Simulation summary

According to DFT (LDA), NiRu<sub>2</sub>W<sub>3</sub> (space group #123) has a mean atomic volume of 14 A^3/atom.
At the hybrid DFT (HSE06) level, Sn (space group #191) shows a mean atomic volume of 27 A^3/atom. Measurements on Sn (I41/amd) find a volume of 27.06 Å³/atom (298 K, diffraction).
According to MS0, Fe<sub>2</sub>LaMgSb<sub>2</sub> (space group #164) (remark: doubtful) has a mean atomic volume of 21 A^3/atom.
According to DFT (r2SCAN), C15 Co<sub>2</sub>Nb has a mean atomic volume of 12 A^3/atom. When Co2Nb (Fd-3m) is measured, the volume is 12.95 Å³/atom (diffraction).
At the r²SCAN+D3(BJ) level, VTe<sub>2</sub> (space group #160) (under 0.5 GPa) shows a mean atomic volume of 25 A^3/atom. Experimentally, VTe2 (C2/m) at ambient pressure has a volume of 24.47 Å³/atom (diffraction).
At the SevenNet-l3i5 (machine-learned potential) level, Co<sub>4</sub>Ir<sub>2</sub>MoNb (space group #65) shows a mean atomic volume of 13 A^3/atom.
At the DFT (r2SCAN) level, SnCdCu<sub>2</sub>O<sub>4</sub> (space group #44) (remark: not the ground state) shows a mean atomic volume of 16 A^3/atom.
At the PET-MAD-S 1.6+D3(BJ) (machine-learned potential) level, 36H-SiC (space group P3m1) shows a mean atomic volume of 10 A^3/atom. In experiments on it, the volume is 10.33 Å³/atom (diffraction).
According to SG4, Cu<sub>4</sub>AgPt<sub>3</sub> (space group #25) has a mean atomic volume of 14 A^3/atom.
According to hybrid DFT (HSE06), WV<sub>2</sub>Ti (space group #71) has a mean atomic volume of 15 A^3/atom.
At the optB88-vdW level, TiBaH<sub>4</sub> (space group #166) shows a mean atomic volume of 12 A^3/atom.
According to PET-OMat-S (machine-learned potential), Bi<sub>2</sub>NiSc (space group #129) has a mean atomic volume of 23 A^3/atom.
At the DFT (r2SCAN) level, Al<sub>3</sub>S<sub>4</sub> (space group #215) shows a mean atomic volume of 20 A^3/atom.
At the DFT-PBEsol level, ordered Hg<sub>0.5</sub>Zn<sub>0.5</sub>O (space group #166) (-0.8% isotropic strain within the (10-10) plane) (remark: doubtful: a label or description may not fit the structure that was computed) shows a mean atomic volume of 13 A^3/atom.
According to WC, Ge<sub>7</sub>Se<sub>6</sub>Te (space group #12) (under 6 GPa) has a mean atomic volume of 21 A^3/atom.
At the HISS level, Bi<sub>2</sub>CaHg<sub>2</sub>Na<sub>2</sub> (space group #166) shows a mean atomic volume of 30 A^3/atom.